DFT results

Formula & Space group & Case & Theory & ΔEf [eV per atom] & experiment \\
\hline
Fe2(SeO3)3 & P63/m & - & B3LYP & -1.11 & Fe2(SeO3)3 (phase not stated): formation enthalpy = -1706.2 kJ/mol, or -1.2631 eV/atom (298 K) \\
B1 RbF & - & on the r2SCAN structure & RPA & -2.87 & formation enthalpy = -549.3 kJ/mol (298 K) \\
zinc-blende GaP & F-43m & - & MS2 & -0.42 & formation enthalpy = -100 kJ/mol (298 K, thermochemical tables) \\
Heusler Pd2HfAl & Fm-3m & - & DFT-r2SCAN & -0.83 & - \\
URu2Si2 & I4/mmm & - & B3LYP & -1.00 & - \\
cubic Laves phase ScCo2 & - & - & revPBE & -0.34 & formation enthalpy = -97.5 kJ/mol (give or take 0.022, by direct synthesis calorimetry) \\
1T-PtS2 & - & - & optB86b-vdW & -0.41 & formation enthalpy = -108.8 kJ/mol \\
rock salt LaSe & Fm-3m & - & MACE-MPA-0 (a learned potential that was trained on PBE), at its own relaxed structure and not DFT's & -2.02 & formation enthalpy = -398.5 kJ/mol (298.15 K, derived from measured atomisation enthalpy, Knudsen effusion mass spectrometry) \\
cubic Laves phase ScIr2 & - & - & DFT-PBE & -0.74 & formation enthalpy = -198.9 kJ/mol (powder, direct synthesis calorimetry) \\
Cs2Sb & Pnma & - & r2SCAN+rVV10, corrected for spin-orbit coupling & -0.62 & - \\
Bi2O2Se & I4/mmm & - & SCAN & -0.89 & formation enthalpy = -438 kJ/mol (give or take 0.035, at 298 K, from decomposition pressures) \\
CdI2-type MnI2 & - & - & RPBE & -0.52 & formation enthalpy = -248 kJ/mol (298 K) \\
Cu3CdTi4O12 & Im-3 & - & r2SCAN0 & -2.46 & - \\
LuNi2B2C & I4/mmm & - & RPBE & -0.47 & - \\
pyrochlore La2Hf2O7 & Fd-3m & - & B3LYP & -3.89 & - \\
LuSi & Cmcm & - & PET-OMat (a learned potential that was trained on PBE), at its own relaxed structure and not DFT's & -0.79 & - \\
LiSrAl3N4 & P-1 & - & optB88-vdW & -1.41 & - \\
Pd2MnSn & Fm-3m & - & B3LYP & -0.58 & - \\
YTe3 & Cmcm & - & DFT-r2SCAN & -1.06 & - \\
cubic pyrochlore Cd2Re2O7 & - & - & DFT-HSE06 & -1.34 & - \\
ZnB12O14(OH)10 & P21/c & - & r2SCAN+D4 & -2.08 & - \\
Cs2Ba3(P2O7)2 & P212121 & - & DFT-r2SCAN & -2.85 & - \\
A15 Mo3Ga & Pm-3n & - & PBE+D3 & -0.19 & formation enthalpy = -0.172 eV/atom (powder, high-temperature direct synthesis calorimetry) \\
C15 TaV2 & - & - & DFT (LDA) & -0.10 & - \\